Calculated properties

Crystal & Space group & System & observed & Method & Remark & Result \\
\hline
Zr2RuPd & P4/mmm & - & - & PET-OMat-S (machine-learned potential) & - & minimum optical phonon frequency ω$_{min}$ at the Γ point (imaginary modes negative) 92.43 cm⁻¹ \\
rhombohedral Ba₄CeMn₃O₁₂ & R3̄m & - & - & PBEsol & not the ground state & max. atomic spin moment m$_{s}$ 2.345 Bohr magnetons \\
orthorhombic TiCu$_{3}$Ag$_{5}$ & Imm2, No. 44 & - & - & r2SCAN & - & heat of formation 0.2 eV atom⁻¹ \\
rhombohedral Y$_{2}$VIr$_{3}$ & R$\bar{3}$m, No. 166 & neutral missing iridium atom, relative to the pure elements, supercell of 24 atoms & - & PBEsol & - & E$_{f}$ 3.3 eV \\
Cd2GeAs4 & Pnma & Mn substituting for As (4-fold site), 1 in 16 & - & LDA & doubtful: the moment doesn't fit the electron count, so bands are partly filled on this k-mesh & net magnetic moment of the simulation cell (spin only) 4.441 Bohr magnetons; max. atomic spin moment m$_{s}$ 3.848 Bohr magnetons \\
monoclinic Sr₂MnWO₆ & P2₁/c & neutral V_Sr center, 40-atom cell, from the pure elements & - & GAM & not the ground state; doubtful: it includes the strain energy of another functional's geometry & E$_{f}$ 4.8 eV \\
Mg$_{3}$Ga & - & (111) slab, approximately 12 Å thick, with In on the outermost Ga sites & - & LDA & - & vacuum work function 3.9 eV \\
YMn7O12 & Im-3 & neutral O vacancy, 40-atom cell & - & r2SCAN & not the ground state & average outward relaxation of the first-neighbor shell around the defect -0.051 angstrom; displacement d$_{max}$ of the most displaced host atom 0.236 angstrom \\
rhombohedral RbLi₂YCl₆ & R3̄ & Yᵢ× center, 40-atom cell & - & PBEsol & - & calculated largest gap near E$_{F}$ 4.150 eV; calculated HOMO-LUMO energy gap ΔE$_{HL}$ 0.360 eV \\
PdIn2 & I4/mcm & neutral N interstitial, 24-atom cell, In-rich & - & PET-MAD-S 1.6 (machine-learned potential) & - & E$_{f}$ 0.9 eV \\
NaCl-type LaS & - & neutral missing lanthanum atom, 32-atom simulation cell & - & PBEsol & - & density of electronic states g(E) within roughly 0.4 eV on either side of the Fermi level 0.513 states/eV per atom \\
open-framework Si (Si24) & Cmcm & - & Si (Fd-3m): shear modulus = 66.6 GPa (isotropic aggregate from single-crystal elastic data), Young's modulus = 160 GPa (roughly), microindentation hardness = 1150 kgf/mm², longitudinal speed of sound = 8.43 km/s (approximate), transverse speed of sound = 5.39 km/s (single crystal); Si (amorphous): Poisson's ratio = 0.22 (298 K) & GFN1-xTB (tight binding) & - & Hill shear modulus 33.37 GPa; Young's modulus (Voigt–Reuss–Hill average) 86.66 GPa; Poisson's ratio (Voigt–Reuss–Hill average) 0.299; empirical Vickers hardness estimate 5.038 GPa; polycrystalline longitudinal elastic wave velocity v$_{l}$ 7.689 km s⁻¹; shear sound speed (polycrystalline) 4.120 km s⁻¹ \\